According to PBEsol, Sn incorporated on the Ti sublattice (next to 1 C and 5 N) in Ti3Hf3C2N4 (Cm, monoclinic) (1 in 9) has a density of electronic states g(E) within roughly 0.4 eV on either side of the Fermi level of 0.297 states/eV per atom. At the r2SCAN level, a (001)-oriented film of CuCa2O3 (about 12 Å thick, with Sr for the outermost Ca) shows an E_vac − EF of 1.97 eV. At the PBEsol level, LaPb2PO6 (Fm-3m, cubic) shows a direction-averaged optical dielectric constant of 6.862, an orientationally averaged refractive index in the long-wavelength limit of 2.620 and an optical birefringence (extraordinary minus ordinary) of 0.000. According to PBEsol, a neutral vacant Te site (site 1 of 3) in GeSc2SeTe3 (Imm2, orthorhombic) (35-atom cell) has an average outward displacement of the defect's nearest neighbors of -0.599 Å and a largest displacement magnitude among host-lattice atoms of 2.025 Å. At the LDA level, R-MnO2 (remark: not the ground state) shows a V/N of 9.4 Å³ per atom. Experimentally, it has a volume of 9.96 Å³/atom (diffraction). At the PBEsol level, the (010) surface of ZrTiGe2 (Amm2) (5.8 Å film) shows a density of electronic states g(E) within roughly 0.2 eV on either side of the Fermi level of 0.867 states/eV per atom. At the PBE level, hexagonal VB2 shows a formation energy from the elements of -0.74 eV per atom. As measured, VB2 (P6/mmm) has a formation enthalpy of -48.7 kcal/mol (298 K). According to PBEsol, I substituting for Te (site 2 of 3) in Hg2Zn4Se3Te3 (P3m1) (1 in 9) has a cell length a of 4.249 Å, a c-axis length of 21.27 Å, an average distance from the dopant site to its 4 nearest neighbors of 3.016 Å and a ΔV_atom/V_atom of 2.064 %.